Calculated properties

Calculations on tetragonal MnAu2 (space group #139) with OFR2 yield an average volume per atom of 16.2 Å³/atom.
When unstrained SiC (P63mc) is measured, the volume is 10.34 Å³/atom (diffraction). Calculations on 2H-SiC (space group #186) (under biaxial strain of +2.4% in the (11-20) plane) with GFN1-xTB (tight binding) yield an average volume per atom of 11.7 Å³/atom.
Calculations on rhombohedral CdSnSSe (space group #166) with PBEsol yield an average volume per atom of 23.0 Å³/atom.
With BEEF-vdW, we obtain for Ba2Au2Sn (space group C2/m) an average volume per atom of 32.1 Å³/atom.
Calculations on tetragonal BSi2P (space group #122) with vdW-DF3-opt1 yield an average volume per atom of 15.2 Å³/atom.
With r2SCAN, we obtain for WTi2MoC4 (space group R3m) an average volume per atom of 10.2 Å³/atom.
With PBEsol, we obtain for tetragonal MgHgTe2 (space group #115) an average volume per atom of 34.0 Å³/atom.
With mBEEF, we obtain for orthorhombic Al3P2As (space group #44) (under biaxial strain of +0.5% in the (100) plane) an average volume per atom of 21.3 Å³/atom.
Calculations on cubic CoRu7 (space group #225) with SOGGA yield an average volume per atom of 12.9 Å³/atom.
With AM05, we obtain for orthorhombic TaTiN2 (space group #36) an average volume per atom of 10.1 Å³/atom.
Calculations on rhombohedral K3AuS2 (space group #167) with r2SCAN yield an average volume per atom of 31.6 Å³/atom.
Calculations on rhombohedral Al4P3As (space group #166) with PBEsol yield an average volume per atom of 16.5 Å³/atom.